Within r²SCAN+rVV10, Gd2O3 (space group Ia-3) is found to have a cell length a of 10.768 angstrom. Measurements on Gd2O3 (Ia-3) find a = 10.813 Å.
MgS (space group F-43m) was studied in MS2, where its ΔH_f equals -1.58 eV per atom. In the lab, MgS (Fm-3m) shows a formation enthalpy of -345 kJ/mol, or -1.79 eV/atom (298 K, thermochemical tables).
tetragonal LaCoGe3 (space group No. 107) was studied in r²SCAN+rVV10, where its longitudinal sound velocity equals 5.02 km s⁻¹, its transverse acoustic velocity equals 2.86 km s⁻¹ and its Debye temperature θ_D equals 359 K.
Re2P (space group Pnma) was studied in B3LYP, where its bulk elastic modulus equals 291 GPa. As measured, Re2P (Pnma) has a bulk modulus of 304 GPa (powder).